Computed values

rigid-ion Morse (force field) run on tetragonal BaCaTi2O6 in P4mm, -3% equibiaxial strain in (001) (remark: doubtful: it relaxed to a cell whose proportions differ from the given one's by over 8%) finished: V/N = 11.8 Å^3/atom
PET-OMat-S+D3(BJ) (machine-learned potential) run on tetragonal PbAl2HfO6 in P4/mmm, at 2 gigapascals finished: V/N = 10.1 Å^3/atom
PET-OMAD-S (machine-learned potential) run on KLaZr2O6 in P4/mmm, at 2.5 GPa finished: V/N = 13.9 Å^3/atom
PBE run on hexagonal Ti4GaC2Bi in P-6m2 finished: V/N = 15.0 Å^3/atom
PBE run on BaPd2Bi2 in P4/mmm finished: V/N = 28.3 Å^3/atom
PET-OMat-S (machine-learned potential) run on monoclinic In2GaAlSb4 in Pm finished: V/N = 33.2 Å^3/atom
PBEsol run on HfGeN2 in P4/mmm finished: V/N = 11.6 Å^3/atom
PBE run on trigonal Ga3AlN4 in P3m1 finished: V/N = 11.6 Å^3/atom
PBE run on orthorhombic TaNbRu2 in Pmmm finished: V/N = 16.0 Å^3/atom
MACE-MPA-0 (machine-learned potential) run on orthorhombic HgGeMgO3 in Pmm2, at 12 gigapascals finished: V/N = 12.0 Å^3/atom
SCAN run on CsSnI2Br perovskite in P4/mmm finished: V/N = 45.1 Å^3/atom
PBEsol run on TaPbSe2 in P-6m2, at 1 GPa finished: V/N = 23.4 Å^3/atom [experimental value: TaPbSe2 (P-6m2) at ambient pressure: volume 23.96 Å³/atom (diffraction)]
PBE run on monoclinic Ta2WPtSi4 in Pm finished: V/N = 15.2 Å^3/atom
PET-MAD-S 1.6 (machine-learned potential) run on trigonal Sn3Si3C4Ge2 in P3m1, at 10 gigapascals finished: V/N = 15.1 Å^3/atom
PET-OMat-S (machine-learned potential) run on tetragonal Sr2AlTaO6 in P4/mmm, +1.5% equibiaxial strain in (110) finished: V/N = 12.6 Å^3/atom
r2SCAN run on rhombohedral KBe2BO3F2 in R32, at 5 gigapascals finished: V/N = 9.8 Å^3/atom [experimental value: KBe2BO3F2 (R-3c) at ambient pressure: volume 11.77 Å³/atom (298 K, diffraction)]
PBEsol run on trigonal Ga2AlP3 in P3m1, +1% equibiaxial strain in (0001) finished: V/N = 20.5 Å^3/atom
EAM (force field) run on orthorhombic CuFeCoAu in Pmm2, +0.8% equibiaxial strain in (001) finished: V/N = 12.7 Å^3/atom
PBE run on monoclinic Pt2Ni2SiGe3 in Pm, ε_[010] = +3.6%, uniaxial finished: V/N = 15.2 Å^3/atom
PBEsol run on MnFeAs in P4/nmm finished: V/N = 12.9 Å^3/atom [experimental value: volume 14.00 Å³/atom (diffraction)]
PBE run on orthorhombic Ti2MoWCN in Imm2 finished: V/N = 12.7 Å^3/atom
SevenNet-0 (machine-learned potential) run on InGaAsSb in Pmm2 finished: V/N = 29.8 Å^3/atom
PBE run on triclinic PbV2P4O14 in P-1 finished: V/N = 12.9 Å^3/atom [experimental value: volume 12.33 Å³/atom (diffraction)]
PBEsol run on tetragonal TaVO5 in I4mm finished: V/N = 17.0 Å^3/atom [experimental value: TaVO5 (Pnma): volume 16.19 Å³/atom (diffraction)]